Formula; Symmetry; Theory; Remark; Result; experiment
thiospinel ZnCo2S4; -; DFT-r2SCAN; -; "aa component of the lattice thermal conductivity tensor at 300 K (BTE with r2SCAN force constants) 27.50 W/m·K; b-axis κ_l at T = 300 K obtained by solving the BTE with the r²SCAN functional 27.50 W/m·K; κ_L along c at 300 K (r2SCAN-BTE) 27.50 W/m·K; thermal-conductivity-weighted median phonon mean free path at 300 K from r2SCAN BTE calculations 180.6 nm; κ_L (avg., isotopically pure, 300 K, r2SCAN-BTE) 28.40 W/m·K; four-phonon contribution to the total scattering rate of heat-carrying phonons at 300 K (BTE, r2SCAN) 4.4 %"; -
zircon-type ScAsO4; I41/amd; DFT-r2SCAN; -; "aa component of the lattice thermal conductivity tensor at 300 K (BTE with r2SCAN force constants) 9.51 W/m·K; b-axis κ_l at T = 300 K obtained by solving the BTE with the r²SCAN functional 9.51 W/m·K; κ_L along c at 300 K (r2SCAN-BTE) 11.92 W/m·K; thermal-conductivity-weighted median phonon mean free path at 300 K from r2SCAN BTE calculations 25.5 nm; κ_L (avg., isotopically pure, 300 K, r2SCAN-BTE) 10.33 W/m·K; four-phonon contribution to the total scattering rate of heat-carrying phonons at 300 K (BTE, r2SCAN) 6.4 %"; -
TeSe3O; P1; r2SCAN+rVV10; -; "aa component of the lattice thermal conductivity tensor at 300 K (BTE with r2SCAN force constants) 0.63 W/m·K; b-axis κ_l at T = 300 K obtained by solving the BTE with the r²SCAN functional 0.70 W/m·K; κ_L along c at 300 K (r2SCAN-BTE) 0.55 W/m·K; thermal-conductivity-weighted median phonon mean free path at 300 K from r2SCAN BTE calculations 13.2 nm; κ_L (avg., isotopically pure, 300 K, r2SCAN-BTE) 0.64 W/m·K; four-phonon contribution to the total scattering rate of heat-carrying phonons at 300 K (BTE, r2SCAN) 13.5 %"; -
zircon-type NbBO4; -; DFT-r2SCAN; -; "aa component of the lattice thermal conductivity tensor at 300 K (BTE with r2SCAN force constants) 34.53 W/m·K; b-axis κ_l at T = 300 K obtained by solving the BTE with the r²SCAN functional 34.53 W/m·K; κ_L along c at 300 K (r2SCAN-BTE) 46.15 W/m·K; thermal-conductivity-weighted median phonon mean free path at 300 K from r2SCAN BTE calculations 109.0 nm; κ_L (avg., isotopically pure, 300 K, r2SCAN-BTE) 38.58 W/m·K; four-phonon contribution to the total scattering rate of heat-carrying phonons at 300 K (BTE, r2SCAN) 2.4 %"; -
Mg2ScSbO6; R3; DFT-r2SCAN; -; "aa component of the lattice thermal conductivity tensor at 300 K (BTE with r2SCAN force constants) 12.10 W/m·K; b-axis κ_l at T = 300 K obtained by solving the BTE with the r²SCAN functional 12.10 W/m·K; κ_L along c at 300 K (r2SCAN-BTE) 11.76 W/m·K; thermal-conductivity-weighted median phonon mean free path at 300 K from r2SCAN BTE calculations 55.4 nm; κ_L (avg., isotopically pure, 300 K, r2SCAN-BTE) 12.09 W/m·K; four-phonon contribution to the total scattering rate of heat-carrying phonons at 300 K (BTE, r2SCAN) 2.8 %"; -
MgBeGe2As4; I-4; DFT-r2SCAN; -; "aa component of the lattice thermal conductivity tensor at 300 K (BTE with r2SCAN force constants) 22.83 W/m·K; b-axis κ_l at T = 300 K obtained by solving the BTE with the r²SCAN functional 22.83 W/m·K; κ_L along c at 300 K (r2SCAN-BTE) 21.66 W/m·K; thermal-conductivity-weighted median phonon mean free path at 300 K from r2SCAN BTE calculations 341.1 nm; κ_L (avg., isotopically pure, 300 K, r2SCAN-BTE) 22.97 W/m·K; four-phonon contribution to the total scattering rate of heat-carrying phonons at 300 K (BTE, r2SCAN) 8.1 %"; -
silver aluminum telluride; I-42d; r2SCAN+rVV10; -; "aa component of the lattice thermal conductivity tensor at 300 K (BTE with r2SCAN force constants) 1.58 W/m·K; b-axis κ_l at T = 300 K obtained by solving the BTE with the r²SCAN functional 1.58 W/m·K; κ_L along c at 300 K (r2SCAN-BTE) 1.43 W/m·K; thermal-conductivity-weighted median phonon mean free path at 300 K from r2SCAN BTE calculations 48.0 nm; κ_L (avg., isotopically pure, 300 K, r2SCAN-BTE) 1.53 W/m·K; 4ph share of heat-carrying phonon scattering at T = 300 K in vdW-corrected r2SCAN 26 %"; -
Cu3TaTeSe2S; Cm; r2SCAN+rVV10; -; "aa component of the lattice thermal conductivity tensor at 300 K (BTE with r2SCAN force constants) 5.05 W/m·K; b-axis κ_l at T = 300 K obtained by solving the BTE with the r²SCAN functional 5.17 W/m·K; κ_L along c at 300 K (r2SCAN-BTE) 5.10 W/m·K; thermal-conductivity-weighted median phonon mean free path at 300 K from r2SCAN BTE calculations 104.9 nm; κ_L (avg., isotopically pure, 300 K, r2SCAN-BTE) 5.17 W/m·K; four-phonon contribution to the total scattering rate of heat-carrying phonons at 300 K (BTE, r2SCAN) 8.2 %"; -
AgMg2GaTe4; I-42m; DFT-r2SCAN; -; "aa component of the lattice thermal conductivity tensor at 300 K (BTE with r2SCAN force constants) 2.72 W/m·K; b-axis κ_l at T = 300 K obtained by solving the BTE with the r²SCAN functional 2.72 W/m·K; κ_L along c at 300 K (r2SCAN-BTE) 2.70 W/m·K; thermal-conductivity-weighted median phonon mean free path at 300 K from r2SCAN BTE calculations 100.5 nm; κ_L (avg., isotopically pure, 300 K, r2SCAN-BTE) 2.75 W/m·K; four-phonon contribution to the total scattering rate of heat-carrying phonons at 300 K (BTE, r2SCAN) 22.8 %"; -
PdTe; P42/mmc; DFT-r2SCAN; "without scattering by electrons; metallic, and in good metals electrons carry most of the heat; the lattice part leaves out scattering by electrons, so may be too high"; "aa component of the lattice thermal conductivity tensor at 300 K (BTE with r2SCAN force constants) 9.67 W/m·K; b-axis κ_l at T = 300 K obtained by solving the BTE with the r²SCAN functional 9.67 W/m·K; κ_L along c at 300 K (r2SCAN-BTE) 4.79 W/m·K; κ_L (avg., isotopically pure, 300 K, r2SCAN-BTE) 8.17 W/m·K; phonon thermal conductivity κ_ph in the direction where it is highest, from the Boltzmann equation with r2SCAN at 300 K 9.67 W/m·K"; -
Al2WO6; P-31m; DFT-r2SCAN; -; "aa component of the lattice thermal conductivity tensor at 300 K (BTE with r2SCAN force constants) 21.37 W/m·K; b-axis κ_l at T = 300 K obtained by solving the BTE with the r²SCAN functional 21.37 W/m·K; κ_L along c at 300 K (r2SCAN-BTE) 25.79 W/m·K; thermal-conductivity-weighted median phonon mean free path at 300 K from r2SCAN BTE calculations 66.6 nm; κ_L (avg., isotopically pure, 300 K, r2SCAN-BTE) 23.08 W/m·K; four-phonon contribution to the total scattering rate of heat-carrying phonons at 300 K (BTE, r2SCAN) 2.3 %"; -
AgMg2AlSe4; I-42m; r2SCAN+rVV10; -; "aa component of the lattice thermal conductivity tensor at 300 K (BTE with r2SCAN force constants) 2.59 W/m·K; b-axis κ_l at T = 300 K obtained by solving the BTE with the r²SCAN functional 2.59 W/m·K; κ_L along c at 300 K (r2SCAN-BTE) 2.49 W/m·K; thermal-conductivity-weighted median phonon mean free path at 300 K from r2SCAN BTE calculations 58.2 nm; κ_L (avg., isotopically pure, 300 K, r2SCAN-BTE) 2.59 W/m·K; four-phonon contribution to the total scattering rate of heat-carrying phonons at 300 K (BTE, r2SCAN) 26.0 %"; -
4H-lead iodide; P63mc; r2SCAN+rVV10; -; "aa component of the lattice thermal conductivity tensor at 300 K (BTE with r2SCAN force constants) 0.86 W/m·K; b-axis κ_l at T = 300 K obtained by solving the BTE with the r²SCAN functional 0.86 W/m·K; κ_L along c at 300 K (r2SCAN-BTE) 0.38 W/m·K; thermal-conductivity-weighted median phonon mean free path at 300 K from r2SCAN BTE calculations 11.7 nm; κ_L (avg., isotopically pure, 300 K, r2SCAN-BTE) 0.70 W/m·K; four-phonon contribution to the total scattering rate of heat-carrying phonons at 300 K (BTE, r2SCAN) 20.9 %"; -
Ba2Cu2ThS5; C2/m; r2SCAN+rVV10; -; "aa component of the lattice thermal conductivity tensor at 300 K (BTE with r2SCAN force constants) 1.89 W/m·K; b-axis κ_l at T = 300 K obtained by solving the BTE with the r²SCAN functional 3.00 W/m·K; κ_L along c at 300 K (r2SCAN-BTE) 2.13 W/m·K; thermal-conductivity-weighted median phonon mean free path at 300 K from r2SCAN BTE calculations 29.2 nm; κ_L (avg., isotopically pure, 300 K, r2SCAN-BTE) 2.33 W/m·K; four-phonon contribution to the total scattering rate of heat-carrying phonons at 300 K (BTE, r2SCAN) 11.0 %"; -
strontium metasilicate; P-1; DFT-r2SCAN; -; "aa component of the lattice thermal conductivity tensor at 300 K (BTE with r2SCAN force constants) 2.24 W/m·K; b-axis κ_l at T = 300 K obtained by solving the BTE with the r²SCAN functional 2.40 W/m·K; κ_L along c at 300 K (r2SCAN-BTE) 2.28 W/m·K; thermal-conductivity-weighted median phonon mean free path at 300 K from r2SCAN BTE calculations 31.2 nm; κ_L (avg., isotopically pure, 300 K, r2SCAN-BTE) 2.44 W/m·K; four-phonon contribution to the total scattering rate of heat-carrying phonons at 300 K (BTE, r2SCAN) 6.2 %"; -
Cd4BeS5; I-4; DFT-r2SCAN; -; "aa component of the lattice thermal conductivity tensor at 300 K (BTE with r2SCAN force constants) 6.30 W/m·K; b-axis κ_l at T = 300 K obtained by solving the BTE with the r²SCAN functional 6.30 W/m·K; κ_L along c at 300 K (r2SCAN-BTE) 5.11 W/m·K; thermal-conductivity-weighted median phonon mean free path at 300 K from r2SCAN BTE calculations 200.9 nm; κ_L (avg., isotopically pure, 300 K, r2SCAN-BTE) 6.02 W/m·K; four-phonon contribution to the total scattering rate of heat-carrying phonons at 300 K (BTE, r2SCAN) 11.7 %"; -
sulvanite Cu3NbS4; P-43m; DFT-r2SCAN; -; "aa component of the lattice thermal conductivity tensor at 300 K (BTE with r2SCAN force constants) 4.24 W/m·K; b-axis κ_l at T = 300 K obtained by solving the BTE with the r²SCAN functional 4.24 W/m·K; κ_L along c at 300 K (r2SCAN-BTE) 4.24 W/m·K; thermal-conductivity-weighted median phonon mean free path at 300 K from r2SCAN BTE calculations 51.7 nm; κ_L (avg., isotopically pure, 300 K, r2SCAN-BTE) 4.27 W/m·K; four-phonon contribution to the total scattering rate of heat-carrying phonons at 300 K (BTE, r2SCAN) 9.6 %"; thermal conductivity = 2.71 W/(m K) (polycrystal, 323 K, laser flash)
AgInTeSe; I212121; r2SCAN+rVV10; -; "aa component of the lattice thermal conductivity tensor at 300 K (BTE with r2SCAN force constants) 0.71 W/m·K; b-axis κ_l at T = 300 K obtained by solving the BTE with the r²SCAN functional 0.79 W/m·K; κ_L along c at 300 K (r2SCAN-BTE) 0.63 W/m·K; thermal-conductivity-weighted median phonon mean free path at 300 K from r2SCAN BTE calculations 12.8 nm; κ_L (avg., isotopically pure, 300 K, r2SCAN-BTE) 0.71 W/m·K; four-phonon contribution to the total scattering rate of heat-carrying phonons at 300 K (BTE, r2SCAN) 36.5 %"; -
InAl2N3; Cmc21; DFT-r2SCAN; -; "aa component of the lattice thermal conductivity tensor at 300 K (BTE with r2SCAN force constants) 60.91 W/m·K; b-axis κ_l at T = 300 K obtained by solving the BTE with the r²SCAN functional 65.37 W/m·K; κ_L along c at 300 K (r2SCAN-BTE) 64.87 W/m·K; thermal-conductivity-weighted median phonon mean free path at 300 K from r2SCAN BTE calculations 784.2 nm; κ_L (avg., isotopically pure, 300 K, r2SCAN-BTE) 63.91 W/m·K; four-phonon contribution to the total scattering rate of heat-carrying phonons at 300 K (BTE, r2SCAN) 3.0 %"; -
LaY3Se6; P21/m; r2SCAN+rVV10; -; "aa component of the lattice thermal conductivity tensor at 300 K (BTE with r2SCAN force constants) 1.87 W/m·K; b-axis κ_l at T = 300 K obtained by solving the BTE with the r²SCAN functional 3.50 W/m·K; κ_L along c at 300 K (r2SCAN-BTE) 2.35 W/m·K; thermal-conductivity-weighted median phonon mean free path at 300 K from r2SCAN BTE calculations 22.2 nm; κ_L (avg., isotopically pure, 300 K, r2SCAN-BTE) 2.61 W/m·K; four-phonon contribution to the total scattering rate of heat-carrying phonons at 300 K (BTE, r2SCAN) 4.8 %"; -
pyrochlore Lu2Ge2O7; Fd-3m; DFT-r2SCAN; -; "aa component of the lattice thermal conductivity tensor at 300 K (BTE with r2SCAN force constants) 4.69 W/m·K; b-axis κ_l at T = 300 K obtained by solving the BTE with the r²SCAN functional 4.69 W/m·K; κ_L along c at 300 K (r2SCAN-BTE) 4.69 W/m·K; thermal-conductivity-weighted median phonon mean free path at 300 K from r2SCAN BTE calculations 42.6 nm; κ_L (avg., isotopically pure, 300 K, r2SCAN-BTE) 4.71 W/m·K; four-phonon contribution to the total scattering rate of heat-carrying phonons at 300 K (BTE, r2SCAN) 11.9 %"; -
Ga4AsP3; Amm2; r2SCAN+rVV10; -; "aa component of the lattice thermal conductivity tensor at 300 K (BTE with r2SCAN force constants) 52.11 W/m·K; b-axis κ_l at T = 300 K obtained by solving the BTE with the r²SCAN functional 46.11 W/m·K; κ_L along c at 300 K (r2SCAN-BTE) 44.06 W/m·K; thermal-conductivity-weighted median phonon mean free path at 300 K from r2SCAN BTE calculations 418.5 nm; κ_L (avg., isotopically pure, 300 K, r2SCAN-BTE) 49.21 W/m·K; four-phonon contribution to the total scattering rate of heat-carrying phonons at 300 K (BTE, r2SCAN) 9.5 %"; -
Mg4ZnSe5; R3m; r2SCAN+rVV10; -; "aa component of the lattice thermal conductivity tensor at 300 K (BTE with r2SCAN force constants) 15.06 W/m·K; b-axis κ_l at T = 300 K obtained by solving the BTE with the r²SCAN functional 15.06 W/m·K; κ_L along c at 300 K (r2SCAN-BTE) 10.75 W/m·K; thermal-conductivity-weighted median phonon mean free path at 300 K from r2SCAN BTE calculations 69.5 nm; κ_L (avg., isotopically pure, 300 K, r2SCAN-BTE) 14.57 W/m·K; four-phonon contribution to the total scattering rate of heat-carrying phonons at 300 K (BTE, r2SCAN) 16.3 %"; -
Ga4Se3S; P63mc; r2SCAN+rVV10; -; "aa component of the lattice thermal conductivity tensor at 300 K (BTE with r2SCAN force constants) 25.20 W/m·K; b-axis κ_l at T = 300 K obtained by solving the BTE with the r²SCAN functional 25.20 W/m·K; κ_L along c at 300 K (r2SCAN-BTE) 0.94 W/m·K; thermal-conductivity-weighted median phonon mean free path at 300 K from r2SCAN BTE calculations 108.5 nm; κ_L (avg., isotopically pure, 300 K, r2SCAN-BTE) 18.09 W/m·K; four-phonon contribution to the total scattering rate of heat-carrying phonons at 300 K (BTE, r2SCAN) 9.0 %"; -